Simulation summary

Compound & Space group & System & Functional & Computed energy gap [eV] & expt. \\
\hline
CdZn$_3$Mg$_4$S$_8$ & C2 & - & DFT (PBEsol) & 2.49 & - \\
CBr4 & I-42m & - & DD-r2SCANH+SOC & 5.96 & - \\
cubic inverse perovskite Ca$_3$SiO & - & - & vdW-DF-C09 & 0.00 & Ca3SiO (Pnma): band gap = 0.87 eV (powder, diffuse reflectance) \\
WTiHf$_4$ & Amm2 & - & hybrid DFT (HSE06) & 0.00 & - \\
Ga$_3$InSbAs$_3$ & P3m1 & - & hybrid DFT (HSE06) & 0.33 & - \\
Si$_2$H$_6$Cl$_5$SeTa & Cmc2$_1$ & - & PBEsol0+SOC & 4.25 & - \\
AlGa$_2$In$_5$N$_8$ & P3m1 & - & DFT (r2SCAN) & 0.52 & - \\
Au2AgSn4 & R-3m & at 1.5 GPa & DFT-LDA & 0.00 & - \\